Experimentally, unstrained HfSiO4 (amorphous) has a static permittivity of 15. At the DFT (LDA) level, HfSiO<sub>4</sub> (I-4m2, #119) (ε<sub>biax</sub> = +0.75% in the (001) plane) shows a static relative permittivity of 16.2.
At the DFT-r2SCAN level, alpha-NaAlO<sub>2</sub> (R-3m, #166) shows a static relative permittivity of 7.9.
According to DFT (LDA), Al3InN4 (Pm-3m) (at 9 GPa) has a static relative permittivity of 31.8.
As measured, La2O3 (Ia-3) has a static permittivity of 17 (film, electrical measurement). According to DFT-PBEsol, cubic La<sub>2</sub>O<sub>3</sub> (Ia-3, #206) (ε<sub>biax</sub> = +2.4% in the (111) plane) has a static relative permittivity of 18.9.
According to DFT-PBE, In<sub>2</sub>GaAlO<sub>6</sub> (P-6m2, #187) (ε<sub>biax</sub> = +1% in the (0001) plane) has a static relative permittivity of 12.3.
At the DFT-PBE level, TiSiC<sub>2</sub> (P3m1, #156) shows a static relative permittivity of 19.5.
At the DFT-PBEsol level, NaPF<sub>6</sub> (Fm-3m, #225) shows a static relative permittivity of 3.3.
Measurements on unstrained AlP (F-43m) find a static permittivity of 9.8 (300 K). At the DFT-PBE level, zinc-blende AlP (+1.5% axial strain in the [001] direction) shows a static relative permittivity of 10.5.